Calculated properties

At the rVV10 level, Sn2SSeTe2 in #156 (biaxial ε∥ = +2%, (0001) plane) (remark: doubtful: it relaxed to a cell whose proportions differ from the given one's by over 8%) shows a mean atomic volume of 28.9 Å3/atom.
At the PET-OMAD-S+D3(BJ) (machine-learned potential) level, BiSeI in #12 shows a mean atomic volume of 29.5 Å3/atom. As measured, BiSeI (Pnma) has a volume of 32.34 Å³/atom (293 K, diffraction).
According to DFT-r2SCAN, Cs2SrF4 in #139 has a mean atomic volume of 23.9 Å3/atom.
According to DFT (LDA), InAl3N3As in #156 has a mean atomic volume of 13.9 Å3/atom.
According to DFT-HSE06, Y2ZrNiCu2Al3 in #38 (remark: doubtful: it relaxed to a cell whose proportions differ from the given one's by over 8%) has a mean atomic volume of 18.0 Å3/atom.
According to PET-OMAD-S+D3(BJ) (machine-learned potential), LiNbO3-type ZnTiO3 in #161 has a mean atomic volume of 10.0 Å3/atom.
At the DFT-r2SCAN level, Pb2Ge3 in #160 shows a mean atomic volume of 30.1 Å3/atom.
According to PET-OMAD-S (machine-learned potential), SrCd2Al3 in P6/mmm has a mean atomic volume of 22.0 Å3/atom.
According to MACE-MPA-0 (machine-learned potential), PbSnSSe in P2/m has a mean atomic volume of 27.7 Å3/atom.
At the WC level, SrAg2Se2 in #164 shows a mean atomic volume of 23.8 Å3/atom.
According to DFT (LDA), Ba2Al2Se5 in P-3m1 has a mean atomic volume of 29.1 Å3/atom.
At the DFT (LDA) level, Cs2LaBiS4 in #10 shows a mean atomic volume of 29.8 Å3/atom.